First-principles data

With r2SCAN+rVV10, we obtain for K3LuSb2 (space group Ibam) (at 300 K) an upper cut-off frequency enclosing 50% of the integrated spectral thermal conductivity κ(ω) for 100 nm grains of 28 cm-1 and an upper cut-off frequency enclosing 90% of the integrated spectral thermal conductivity κ(ω) for 100 nm grains of 95 cm-1.
Calculations on tetragonal CuGa2AsS2 (space group I-4m2) with r2SCAN yield a mean polar LO phonon energy of 37 meV.
Calculations on SnP2S6 (space group R3) with r2SCAN and r2SCAN+rVV10 yield a high-frequency relative permittivity of 6.22, an ε_0 − ε_∞ of 3.76, a refractive index of 2.49, a linear birefringence of 0.478, a reflectance in the transparent region below the gap of 0.183 and an electronic part of the polarisability (α_el) of 30.9 Å³ per formula unit. In experiments on it, the electronic permittivity is 6.645 (single crystal, in the basal plane, constant term A).
Calculations on orthorhombic K2CuF4 (space group Cmce) with r2SCAN and HSE06 yield a frequency of the highest polar LO mode of 526 cm-1.
With r2SCAN+SOC, we obtain for rhombohedral CdInSbS (space group R3m) (remark: The undoped crystal's own electrons and holes change the coefficient by 10 μV/K or more up to 10¹⁹ per cm³ at 300 K, up to 10¹⁹ at 600 K and up to 10²⁰ at 900 K, and the second set's often at heavier doping and lower temperature too. Those values hang on the gap, and on giving electrons and holes the same relaxation time. r2SCAN usually makes a gap too narrow. HSE06 gives these bands a gap of 0.04 eV) a σ/τ (undoped, 300 K) of 1.1 ×10¹⁸ per Ω m s, a σ/τ (undoped, 600 K) of 2.7 ×10¹⁸ per Ω m s and a σ/τ (undoped, 900 K) of 4.6 ×10¹⁸ per Ω m s.
Calculations on Ag2HgSiTe3Se (space group Cm) with r2SCAN+rVV10 yield a nearest-neighbour Si–Se distance of 2.25 angstrom, a nearest-neighbour Si–Te distance of 2.54 angstrom, a nearest-neighbour Ag–Se distance of 2.60 angstrom and a nearest-neighbour Hg–Te distance of 2.79 angstrom.
Calculations on hexagonal PrRhSn (space group P-62m) with r2SCAN yield a mean onsite force constant of the praseodymium atoms of 93 N/m, a mean onsite force constant of the rhodium atoms of 81 N/m and a mean onsite force constant of the tin atoms of 115 N/m.
With HSE06+SOC, we obtain for holes in NH4BAsO4F (space group Cc) (remark: The holes are so heavy that they may hop rather than move in bands, which the calculation assumes) a Seebeck coefficient at 900 K and a carrier concentration of 1e+18 cm⁻³ of 902 uV/K, a Seebeck coefficient at 900 K and a carrier concentration of 1e+19 cm⁻³ of 704 uV/K, a Seebeck coefficient at 900 K and a carrier concentration of 1e+20 cm⁻³ of 505 uV/K and a Seebeck coefficient at 900 K and a carrier concentration of 1e+21 cm⁻³ of 308 uV/K.